compound; space group; system; functional; remark; result; experiment
Li2Co2Ge2O7; Ama2, orthorhombic; -; PBE+U; -; max. atomic spin moment m_s 2.680 μ_B; -
NbPt2; Immm; on the lattice of VPt2; PBEsol; -; lowest zone-centre optic mode frequency (negative when imaginary) 134.9 cm^-1; -
TlPbI3; Pm-3m, cubic; -; PBE; -; bulk elastic modulus 15 GPa; -
akimotoite (MgSiO3); R-3, rhombohedral; -; PBE; -; "lattice parameter a 4.782 angstrom; unit-cell parameter c 13.70 angstrom; volumetric mass density 3.686 g cm⁻³; mean nearest-neighbour distance 1.829 angstrom"; a = 4.729, c = 13.561 Å (single crystal, single-crystal X-ray diffraction), density = 3.8 g/cm³ (ilmenite, 298 K)
MnFeCo2; P4mm, tetragonal; +1% uniaxial strain along [100], other dimensions held; PBEsol; doubtful; net magnetization 0.71 μ_B/atom; -
Na2SnO3; Cmcm, orthorhombic; -; PBEsol; -; bulk elastic modulus 60 GPa; -
La4Mn3FeSi4; Pmm2, orthorhombic; -; MACE-MPA-0 (machine-learned potential); -; mean atomic volume 20.8 Å3/atom; -
InGaO3 II; -; -; HSE06; -; theoretical minimum direct band gap 3.480 eV; InGaO3 (β-Ga2O3 type, C2/m): band gap = 3.3 eV (approximate)
cubic ZnS; -; +1% uniaxial strain along [111]; GW (G0W0 from PBE); -; theoretical bandgap energy 3.29 eV; unstrained ZnS (zinc blende, F-43m): band gap = 3.7 eV
ordered Sn0.5Ge0.5; Pmna, orthorhombic; -0.5% biaxial strain in the (001) plane; rSCAN; -; mean atomic volume 28.7 Å3/atom; -
ordered In0.6Ga0.4P0.6As0.4; Imm2, orthorhombic; -; HSE06; -; theoretical bandgap energy 1.40 eV; -
Mg4CuO5; I4/mmm, tetragonal; +2% biaxial strain in the (001) plane, other dimensions held; PBEsol; -; "mean nearest-neighbour distance 2.092 angstrom; shortest O–X distance (X in the first shell) 2.061 angstrom; maximum distance from O to its first-shell neighbors 2.145 angstrom"; -
SiCO4; P2, monoclinic; -3.6% biaxial strain in the (010) plane; PBEsol; doubtful; "hole effective mass (harmonic mean over directions) 3.209 m₀; strain energy 21.77 meV atom⁻¹"; -
Gd2GaAl5; Cmcm; -; PBE+U; -; "lattice parameter a 4.333 angstrom; length of lattice vector b 16.45 angstrom; unit-cell parameter c 9.243 angstrom"; -
ZrPtSe4; P-3m1; -0.8% biaxial strain in the (0001) plane; GFN1-xTB (tight binding); doubtful: it relaxed to a cell whose proportions differ from the given one's by over 8%; mean atomic volume 21.0 Å3/atom; -
Sc4HfZrO10; Amm2; -1.5% biaxial strain in the (001) plane; PBEsol; -; "lattice parameter a 10.30 angstrom; length of lattice vector b 3.862 angstrom; unit-cell parameter c 10.53 angstrom; volumetric mass density 4.832 g cm⁻³; mean nearest-neighbour distance 2.029 angstrom; shortest Sc–X distance (X in the first shell) 2.014 angstrom"; -